Computed values

formula, symmetry, case, method, remark, result, measured
In4AlP3Sb2, I-4m2, -, vdW-DF2, -, shear modulus (Hill average) 23.26 GPa; Young's modulus (Hill average) 58.54 GPa; elastic constant C11 74.88 GPa; elastic constant C12 17.36 GPa; elastic constant C13 29.69 GPa; elastic constant C33 60.42 GPa, -
MnNi2In3, "P4/mmm, no. 123", P = 3 GPa, PET-OMat-S (machine-learned potential), -, volume 16 Å³ per atom, -
K2SnAs2, Ibam, "+1.6% uniaxial strain along [010], other dimensions held", HSE06 hybrid DFT, -, "calculated smallest direct gap 1.777 eV; energy relative to the unstrained cell 0.872 meV/atom; uniaxial stress, positive in tension 0.541 GPa", -
Cd5OTe4, I-4m2, -3.6% uniaxial strain along [001], DFT (PBEsol), -, volume 29 Å³ per atom, -
CdHfF6, P4/mmm, -, DFT (PBEsol), -, energy of formation -2.9 eV per atom, -
Fe6IrGa, R-3m, -, PBEsol+SOC, -, "density of states within about 0.2 eV of the Fermi level 0.812 states/eV per atom; largest spin moment on one atom 2.545 μB; largest orbital moment on one atom, in size 0.117 μB", -
Cs3Ag2I, "P4/mmm, no. 123", +1.5% axial strain in the [100] direction, MACE-MPA-0 (machine-learned potential), -, volume 48 Å³ per atom, -
dimagnesium silicate (Mg2SiO4), "P-3m1, no. 164", "biaxial ε∥ = -1.6%, (0001) plane", r²SCANh, -, calculated band gap 6.7 eV, "unstrained Mg2SiO4 (forsterite, Pnma): optical gap 7.5 eV (single crystal, onset of absorption, possibly excitonic, band gap may be higher, optical transmission)"
CoPt3Al12, P4/mmm, -1.5% biaxial strain in the (001) plane, MS1, -, volume 14 Å³ per atom, -
KBaP, "F-43m, no. 216", "biaxial ε∥ = +2.4%, (110) plane", QSGW, -, calculated smallest direct gap 2.487 eV, -
MoMnAs, "P-43m, no. 215", -, PET-OMat-S (machine-learned potential), -, volume 16 Å³ per atom, -
cubic triuranium silicide, -, -, DFT (PBEsol), -, volume 18 Å³ per atom, volume 20.52 Å³/atom (diffraction)
Pb2MnWO6, Fm-3m, -, DFT (PBEsol), -, volume 13 Å³ per atom, -
sodium yttrium oxide (NaYO2), "P63/mmc, no. 194", P = 10 GPa, PET-MAD-S 1.6 (machine-learned potential), -, elastic constant C44 27.69 GPa; Poisson's ratio (Hill average) 0.297; longitudinal speed of sound in a polycrystal 6.504 km/s; transverse speed of sound in a polycrystal 3.492 km/s; elastic Debye temperature 497.6 K, -
BiAsS4, "I-4, no. 82", -, DFT (PBEsol), -, energy of formation -0.1 eV per atom, -
W2CoAg, "Pmm2, no. 25", -, HSE06 hybrid DFT, -, density of states within about 0.2 eV of the Fermi level 0.502 states/eV per atom; mean Fermi velocity 5.467 10⁵ m/s, -
BeCaTe2, "I-42d, no. 122", -, HSE06 hybrid DFT, -, calculated smallest direct gap 2.474 eV, -
Al3BP4, "R3m, no. 160", -, rMGGAC, doubtful, mean electron mass 0.38 electron masses, -
C5H6N2S5, P-1, -, rVV10, -, energy of formation -0.1 eV per atom, -
CrMn2I6, "C2/m, no. 12", -, r²SCAN+rVV10, -, calculated band gap 0.4 eV, -
InGa3Al4N8, "P3m1, no. 156", -, DFT (PBEsol), -, hole mass (harmonic mean over directions) 0.779 m_e, -
Ba3WO6, Fm-3m, -, HSE06 hybrid DFT, -, calculated band gap 4.1 eV, -
Pb2B2SiO7, "P-421m, no. 113", same cell size and shape as Ca2B2SiO7, DFT (PBEsol), -, hole mass (harmonic mean over directions) 5.756 m_e, -
SrCaIr2O6, C2/m, -, r2SCAN meta-GGA, -, calculated band gap 0.0 eV, -
BiCN2F, "Cmcm, no. 63", -, DFT (PBEsol), -, energy of formation -0.5 eV per atom, -
Ga5Al3Te3Se5, P3m1, +3.6% shear strain between [11-20] and [1-100], MACE-MPA-0+D3(BJ) (machine-learned potential), -, energy relative to the unstrained cell 2.705 meV/atom; shear stress 0.901 GPa, -
SrZrO3, Cmcm, at 2.5 GPa, r2SCAN meta-GGA, -, volume 14 Å³ per atom, SrZrO3 (Pnma) at ambient pressure: volume 13.79 Å³/atom (diffraction)
La6O6SeS2, P-31m, on the lattice of Yb6O6SeS2, MACE-MPA-0 (machine-learned potential), doubtful: it relaxed to a cell whose proportions differ from the given one's by over 8%, shear modulus (Hill average) 49.28 GPa; Young's modulus (Hill average) 132.9 GPa; elastic constant C11 225.8 GPa; elastic constant C12 151.5 GPa; elastic constant C13 91.28 GPa; elastic constant C33 207.6 GPa, -
InGa4P2As3, "Imm2, no. 44", -3% axial strain in the [010] direction, GLLB-SC, -, mean electron mass 0.07 electron masses, -
Ni2Cu2InSb, P-6m2, -, rSCAN, doubtful: it includes the strain energy of another functional's geometry, energy of formation 0.0 eV per atom, -
NbMo3CN3, "P3m1, no. 156", -, DFT (PBEsol), -, density of states within about 0.2 eV of the Fermi level 0.333 states/eV per atom, -
C5H5Br2N, "Pca21, no. 29", P = 3 GPa, vdW-DF3-opt2, -, volume 11 Å³ per atom, "C5H5Br2N (Pca21) at ambient pressure: volume 13.58 Å³/atom (297 K, diffraction)"